First-principles data

Hg3ZnSTe3 in R3m | LDA (remark: without LO-TO splitting) | highest Γ-point phonon frequency: 259 1/cm
SiS2 in P3221, at 1.5 GPa | GGA-PBEsol (remark: without LO-TO splitting) | highest Γ-point phonon frequency: 542 1/cm [lab value: SiS2 (bulk chain structure of edge-sharing tetrahedra, Ibam) at ambient pressure: highest zone-centre phonon 630 cm⁻¹ (Raman)]
RbVSe2 in I-4m2 | r²SCAN (remark: without LO-TO splitting) | highest Γ-point phonon frequency: 295 1/cm
Y2PdAuAl4 in Amm2 | GGA-PBEsol (remark: without LO-TO splitting) | highest Γ-point phonon frequency: 364 1/cm
ScCoFeGe2 in I-4m2, -1.5% biaxial strain parallel to (001) | r²SCAN (remark: without LO-TO splitting) | highest Γ-point phonon frequency: 353 1/cm
TiAlCu2 in P4/nmm | MACE-MPA-0 (machine-learned potential) (remark: without LO-TO splitting) | highest Γ-point phonon frequency: 291 1/cm
HfZrPt2Ga4 in Amm2, under 16 GPa | GGA-PBEsol (remark: without LO-TO splitting) | highest Γ-point phonon frequency: 291 1/cm
Si6GeCSn4 in C2, +2.4% biaxial strain parallel to (001) | GGA-PBEsol (remark: without LO-TO splitting) | highest Γ-point phonon frequency: 559 1/cm
MgZnO2 in P63mc | GGA-PBEsol (remark: without LO-TO splitting) | highest Γ-point phonon frequency: 632 1/cm
Cd3ZnSe3Te in Cm, under 1.5 GPa | GGA-PBEsol (remark: without LO-TO splitting) | highest Γ-point phonon frequency: 207 1/cm
FeNbO4 in Pnc2 | Hartree-Fock (remark: not the ground state; without LO-TO splitting) | highest Γ-point phonon frequency: 933 1/cm [lab value: FeNbO4 (monoclinic, ordered wolframite type, P2/c): highest zone-centre phonon 818 cm⁻¹ (powder, Raman)]
HfPd2Mn in I4/mmm | GGA-PBEsol (remark: doubtful: differences from other cells or methods may come from unequal k-meshes, smearings or other settings; without LO-TO splitting) | highest Γ-point phonon frequency: 210 1/cm
wolframite-type ScTaO4, +0.75% biaxial strain parallel to (010) | r²SCAN (remark: without LO-TO splitting) | highest Γ-point phonon frequency: 823 1/cm
Sr3V2O8 in R-3m, +3% biaxial strain in the (10-10) plane, other dimensions held | r²SCAN (remark: without LO-TO splitting) | highest Γ-point phonon frequency: 868 1/cm
WIn2PO8 in Cmmm | GGA-PBEsol (remark: without LO-TO splitting) | highest Γ-point phonon frequency: 841 1/cm
FeCoAl2 in Fm-3m, under 5 GPa | r²SCAN (remark: without LO-TO splitting) | highest Γ-point phonon frequency: 393 1/cm